With HSE06, we obtain for Sr2CaInC (P4/mmm) (remark: without LO-TO splitting) a highest zone-center phonon frequency of 292 cm-1.
With PBEsol, we obtain for ZnC4H4SeS3 (P1) (at 2 GPa) (remark: without LO-TO splitting) a highest zone-center phonon frequency of 2967 cm-1.
Calculations on KTlH₂Br₄ (I422) (in the unit cell of KTlH₂Cl₄) with r2SCAN (remark: without LO-TO splitting) yield a highest zone-center phonon frequency of 987 cm-1.
With r2SCAN, we obtain for PbSi₄O₉ (C2) (remark: without LO-TO splitting) a highest zone-center phonon frequency of 1065 cm-1.
With AM05, we obtain for wurtzite cadmium telluride (sheared by +4.5% between the [112̄0] and [11̄00] axes) (remark: without LO-TO splitting) a highest zone-center phonon frequency of 143 cm-1. In the lab, unstrained CdTe (F-43m) shows a highest zone-centre phonon of 141 cm⁻¹ (Raman scattering).
Calculations on ordered CdS₀.₂₅Te₀.₇₅ (Amm2) with LDA (remark: without LO-TO splitting) yield a highest zone-center phonon frequency of 253 cm-1.
Calculations on K2TeO4 (I4/mmm) with MACE-MPA-0 (machine-learned potential) (remark: without LO-TO splitting) yield a highest zone-center phonon frequency of 665 cm-1.
With PBEsol, we obtain for Ge₂As₂O (Cmc2₁) (remark: without LO-TO splitting) a highest zone-center phonon frequency of 627 cm-1.
Calculations on α-SnSe (Pnma) (+0.8% uniaxial strain along [100]) with rVV10 (remark: without LO-TO splitting) yield a highest zone-center phonon frequency of 172 cm-1.
Calculations on ordered In₀.₂₅Al₀.₇₅N (Amm2) with PBEsol (remark: without LO-TO splitting) yield a highest zone-center phonon frequency of 734 cm-1.
Calculations on TiAs₂S₆ (R3) (-0.75% isotropic strain within the (0001) plane) with rVV10 (remark: without LO-TO splitting) yield a highest zone-center phonon frequency of 376 cm-1.
With PBEsol, we obtain for α-vanadium pentoxide (Pmmn) (remark: without LO-TO splitting) a highest zone-center phonon frequency of 1032 cm-1. Experiment gives it a highest zone-centre phonon of 992 cm⁻¹ (Raman spectroscopy).
With r2SCAN, we obtain for KCd₂AlS₄ (potassium cadmium aluminum sulfide) (I4̄2m) (remark: without LO-TO splitting) a highest zone-center phonon frequency of 455 cm-1.
With r2SCAN, we obtain for Ba₂BeN₂ (barium beryllium nitride) (I4/mmm) (-0.75% uniaxial strain parallel to [100]) (remark: without LO-TO splitting) a highest zone-center phonon frequency of 1195 cm-1.
With HSE06, we obtain for the Sc-Pt-Ag-In compound ScPtAgIn (F4̄3m) (remark: without LO-TO splitting) a highest zone-center phonon frequency of 213 cm-1.
With r2SCAN, we obtain for HfPtO4 (I41md) (remark: without LO-TO splitting) a highest zone-center phonon frequency of 784 cm-1.
Calculations on SrOF (C2/m) (on the lattice of CaOF) with PBEsol (remark: without LO-TO splitting) yield a highest zone-center phonon frequency of 979 cm-1.
With r2SCAN, we obtain for CdSnPAs (I212121) (+1% biaxial strain in the (100) plane) (remark: without LO-TO splitting) a highest zone-center phonon frequency of 319 cm-1.
With r2SCAN, we obtain for Ni3InC (Pm-3m) (remark: without LO-TO splitting) a highest zone-center phonon frequency of 541 cm-1.
With PBEsol, we obtain for the Ta-Pd compound TaPd₅ (Cmmm) (remark: without LO-TO splitting) a highest zone-center phonon frequency of 220 cm-1.
Calculations on B3 beryllium sulfide (+1% isotropic strain within the (110) plane) with r2SCAN (remark: without LO-TO splitting) yield a highest zone-center phonon frequency of 558 cm-1.
With MACE-MPA-0 (machine-learned potential), we obtain for CdSb2 (I4122) (+1.5% biaxial strain in the (110) plane, other dimensions held) (remark: without LO-TO splitting) a highest zone-center phonon frequency of 151 cm-1.
With SevenNet-l3i5 (machine-learned potential), we obtain for Mg2Hg2Se3Te (P3m1) (remark: without LO-TO splitting) a highest zone-center phonon frequency of 276 cm-1.
Calculations on ZnV₂N₄ (zinc vanadium nitride) (Fd3̄m) with MACE-MPA-0 (machine-learned potential) (remark: without LO-TO splitting) yield a highest zone-center phonon frequency of 555 cm-1.
Calculations on Al₄CN₂O (I4̄2m) with r2SCAN (remark: without LO-TO splitting) yield a highest zone-center phonon frequency of 843 cm-1.
With r2SCAN, we obtain for Mg₂ZnCdSe₄ (magnesium zinc cadmium selenide) (Cm) (+1% isotropic strain within the (010) plane) (remark: without LO-TO splitting) a highest zone-center phonon frequency of 293 cm-1.
With r2SCAN, we obtain for ScInN2 (R3m) (-0.5% biaxial strain in the (0001) plane) (remark: without LO-TO splitting) a highest zone-center phonon frequency of 598 cm-1.
With PBEsol, we obtain for K₂InGaS₄ (potassium indium gallium sulfide) (I4̄) (remark: without LO-TO splitting) a highest zone-center phonon frequency of 357 cm-1.
With r2SCAN, we obtain for Sc6AlGaSi4 (C2/m) (+1.6% biaxial strain in the (001) plane) (remark: without LO-TO splitting) a highest zone-center phonon frequency of 381 cm-1.
With r2SCAN, we obtain for Mg3Hg5S5Te3 (P3m1) (remark: without LO-TO splitting) a highest zone-center phonon frequency of 359 cm-1.
With rVV10, we obtain for Sn₂Se (tin selenide) (Cmcm) (at 2 GPa) (remark: without LO-TO splitting) a highest zone-center phonon frequency of 204 cm-1.
Calculations on MgCoGe (magnesium cobalt germanide) (P4/nmm) (-0.75% isotropic strain within the (001) plane) with PET-OMAD-S (machine-learned potential) (remark: without LO-TO splitting) yield a highest zone-center phonon frequency of 300 cm-1.